DFT-PBEsol predicts that a neutral S interstitial in ZrTiS4 [P21/m] (24-atom cell) has a largest displacement of a host atom of 0.374 Å. DFT-PBEsol predicts that ordered Na0.5Li0.5NbO3 [R3, rhombohedral] has a mixing energy relative to LiNbO3 and NaNbO3 in the R-3 structure of 9.122 meV per atom. DFT-PBE gives Pd(001) surface (7.8 Å film) a work function φ of 5.08 eV. In the lab, Pd (fcc, Fm-3m) shows a work function of 5.12 eV. LDA (VWN) predicts that TiGeSi(001) surface [C2/c, monoclinic] (10.9 Å film) (remark: doubtful: it includes the strain energy of another functional's geometry) has a surface energy σ of 2.08 J m⁻². DFT-r2SCAN gives the (11-20) surface of Nb2MoCN2 [P-6m2] (4.4 Å film) a work function φ of 3.97 eV. revTPSS predicts that WMoTe4 [P-3m1] has a calculated widest band gap in the vicinity of the Fermi level of 0.721 eV and a calculated gap between the highest occupied and lowest unoccupied levels of 0.721 eV. DFT-PBEsol predicts that ordered Ge0.25Si0.75O2 [P-4, tetragonal] has a unit cell dimension a of 4.955 Å and a c-axis length of 7.425 Å. DFT-PBE predicts that Al substituting for Fe in FeCoNi2B4 [Pm] (1 in 4) (remark: doubtful: it includes the strain energy of another functional's geometry) has a substitutional energy of 1.42 eV. DFT (LDA) predicts that Al2AsSb [Cm] has a calculated VBM–CBM gap of 0.00 eV. DFT (LDA) predicts that a neutral Al-on-Ga antisite defect (AlGa) in ordered Ga0.5Al0.5P [P-4m2, tetragonal] (32-atom cell, from the pure elements) (remark: doubtful: it includes the strain energy of another functional's geometry) has a formation energy E_f of -0.44 eV. DFT (LDA) predicts that HfNbO4 [P-4m2, tetragonal] (remark: doubtful) has an electronic density of states near the Fermi level (within about 0.4 eV) of 0.513 states/eV per atom. DFT-PBE gives Sc4AlInN6(010) surface [C2/m, monoclinic] (14.1 Å film) an electron affinity (EA) of 2.86 eV. DFT-r2SCAN predicts that a neutral La monovacancy (VLa) (site 1 of 5) in La5YO9 [Cm, monoclinic] (45-atom cell) has a mean outward displacement of first-shell atoms from the defect site of 0.285 Å and a largest displacement of a host atom of 0.994 Å. PBEsol+D3(BJ) predicts that a sheet of Bi2Te3 [R-3m] (3 layers) has an energy of cleavage of 0.82 J m⁻². DFT-PBEsol gives a neutral B interstitial in RuCuAl4 [P4/mmm] (24-atom cell) a largest displacement of a host atom of 0.190 Å. DFT-PBEsol gives TiPdGe(10-10) surface [P-62m, hexagonal] (9.6 Å film) a work function φ of 4.34 eV. DFT-PBE predicts that ZrAs2(001) surface [Pnma, orthorhombic] (13.5 Å film) (remark: doubtful) has an electronic density of states near the Fermi level (within about 0.2 eV) of 0.102 states/eV per atom. DFT-HSE06 gives a 2D slab of ordered Sb2Se1.5Te0.75S0.75 (remark: doubtful) an ionization potential (IP) of 5.10 eV. HSE06@PBE gives a 2D slab of Sb2Te3 [Pnma, orthorhombic] (1 layer) (remark: doubtful) a calculated VBM–CBM gap of 1.20 eV. When bulk Sb2Te3 (R-3m) is measured, the band gap is 0.3 eV (300 K). DFT-PBE predicts that a neutral Mg-on-Zn antisite defect (MgZn) (site 2 of 5) in ordered Mg0.375Zn0.625O [Pm, monoclinic] (32-atom cell, from the pure elements) has a formation energy E_f of -2.46 eV. DFT-PBEsol gives Ga4Sb3As [P-43m] a crystallographic density Dx of 5.517 g cm⁻³, a mean nearest-neighbor separation of 2.554 Å, a unit cell dimension a of 6.004 Å, an average distance from Sb to its 4 nearest neighbors of 2.632 Å and an average distance from As to its 4 nearest neighbors of 2.507 Å. DFT-PBEsol gives ordered Mg0.5Zn0.5O [Cm, monoclinic] (under +3% of biaxial strain in the (11-20) plane) a calculated widest band gap in the vicinity of the Fermi level of 1.483 eV and a calculated gap between the highest occupied and lowest unoccupied levels of 1.483 eV. In the lab, Mg0.5Zn0.5O (alloy) shows a band gap of 4.5 eV (film, metastable solid solution). DFT-r2SCAN predicts that a neutral In monovacancy (VIn) (site 1 of 2) in ordered In0.5Ga0.25Al0.25As [R3m, rhombohedral] (32-atom cell, from the pure elements) (remark: doubtful) has a formation energy E_f of 3.51 eV. optB88-vdW gives a neutral Al monovacancy (VAl) in ordered CuGa0.5Al0.5Se2 [I-4, tetragonal] (40-atom cell) a calculated widest band gap in the vicinity of the Fermi level of 0.721 eV and a calculated gap between the highest occupied and lowest unoccupied levels of 0.000 eV. In experiments on undoped CuGa0.5Al0.5Se2 (alloy), the band gap is 2.21 eV (single crystal, 10 K, from A exciton series, wavelength-modulated reflectivity). PBE+D3 predicts that ordered AlSe0.5S0.5 [P-6m2, hexagonal] (under -2.25% of biaxial strain in the (0001) plane) has a calculated widest band gap in the vicinity of the Fermi level of 1.459 eV and a calculated gap between the highest occupied and lowest unoccupied levels of 1.459 eV. rev-vdW-DF2 gives GeSb2Se4 [R3m, rhombohedral] a mean atomic volume of 26.0 Å^3/atom. PET-MAD-S 1.6 (machine-learned potential) predicts that substitutional Sc on the Zr site (ScZr) (site 2 of 3) in HfZr5N6 [P-1, triclinic] (1 in 10) has a substitutional energy of -0.82 eV. DFT (LDA) predicts that Cu3Au-type Pt3Mn(111) surface (9.1 Å film) has an electronic density of states near the Fermi level (within about 0.2 eV) of 1.047 states/eV per atom, a spin polarisation in the vicinity of the Fermi level of 3.26 % and a highest spin moment of any atom of 4.097 μ_B. DFT (LDA) predicts that Mo2N(10-11) surface [R-3m, rhombohedral] (12.2 Å film) has a work function φ of 4.26 eV. In the lab, Mo2N (phase not stated) shows a work function of 5.33 eV. LAK gives the (100) surface of stishovite (SiO2) [P42/mnm] (10.5 Å film) an electron affinity (EA) of 3.52 eV. As measured, SiO2 (amorphous) has an electron affinity of 0.9 eV (298 K). PBEsol+U predicts that FeNbO4 [Cmmm, orthorhombic] has a calculated widest band gap in the vicinity of the Fermi level of 1.564 eV and a calculated gap between the highest occupied and lowest unoccupied levels of 1.564 eV. In the lab, FeNbO4 (alloy, Pbcn) shows a band gap of 2.08 eV (photoelectrochemical spectral response). PBE+D3(BJ) predicts that a neutral Mo monovacancy (VMo) (site 3 of 4) in ordered MoS1.75Se0.25 [P3m1, trigonal] (48-atom cell) (remark: doubtful: the moment doesn't fit the electron count, so bands are partly filled on this k-mesh) has a cell spin magnetic moment of 0.755 μ_B and a highest spin moment of any atom of 0.079 μ_B.